Crystal & Symmetry & Theory & Mean atomic volume [A^3/atom] & experiment \\
\hline
orthorhombic zirconium pentatelluride (ZrTe5) & No. 63 & vdW-DF3-opt2 & 33.2 & - \\
CuGaSe2 & P-4m2 & HSE06 & 22.1 & CuGaSe2 (I-42d): volume 21.76 Å³/atom (293 K, diffraction) \\
FeCo2Ga3 & P4/mmm & r2SCAN & 12.0 & - \\
tetragonal AsNa16Rb8Sb7Se32 & No. 121 & HSEsol & 31.2 & - \\
tetragonal NiO3PRa2Sc & No. 129 & r2SCAN & 18.2 & - \\
quadruple perovskite Cu3Fe4O12Sr & - & r2SCAN & 9.7 & - \\
orthorhombic InNOZn & No. 29 & r2SCAN & 13.7 & - \\
hexagonal Co2SbTe & No. 187 & r2SCAN+rVV10 & 18.0 & - \\
monoclinic O28Si8Ti7V & No. 5 & r2SCAN+U & 11.0 & - \\
triclinic Bi3Ge6O18Pd & No. 1 & r2SCAN & 14.8 & - \\
rhombohedral Al5Dy2Fe12 & No. 160 & r2SCAN & 14.4 & - \\
orthorhombic B2C6Ca & No. 42 & HSEsol & 11.2 & - \\
Y15MoAu16 & Fm-3m & r2SCAN & 22.7 & - \\
tetragonal CoFeZr4 & No. 97 & r2SCAN & 18.7 & - \\
orthorhombic Si6TaW2 & No. 21 & r2SCAN & 13.7 & - \\
KBa4Sb3O & I4/mcm & r2SCAN+rVV10 & 35.9 & - \\
monoclinic Ag16MoSe8Sn7Te16 & No. 6 & r2SCAN+rVV10 & 30.7 & - \\
rhombohedral Cu16Gd15LuO48 & No. 146 & HSE06 & 10.8 & - \\
rhombohedral AlMo3Nb3Sn & No. 146 & r2SCAN & 16.9 & - \\
cubic Ga6Mg4Pd7 & No. 229 & r2SCAN & 16.1 & - \\
Li23CuMn4Cl32 & C2/m & r2SCAN+U & 18.2 & - \\
monoclinic AsBiTe3 & No. 11 & r2SCAN+rVV10 & 32.8 & - \\
Cu12NbO4(PO4)3 & P3m1 & r2SCANh & 11.8 & - \\
tetragonal BeMgO4Zn2 & No. 121 & HSE06 & 10.4 & - \\